Within derived from Eliashberg theory (on r2SCAN's linear response, with PBEsol's spin-orbit correction), CaTa2Al4 [I4/mmm] (spin-orbit: if heavy) is found to have a Jd (clean limit) of 0.85 MA/cm².

As measured, Ca5Si2O8(SO4) (Pnma) has a volume of 13.44 Å³/atom (diffraction). ternesite (calcium silicosulfate) was studied in r²SCAN, where its mean atomic volume equals 13 Å³ per atom.

Ag3HgI3 [C2/m] was studied in HSE06, where its calculated Eg (direct) equals 2.42 eV.

Within r²SCAN, Hf5Si3N [P6_3/mcm] is found to have an a* − b* of 0.3.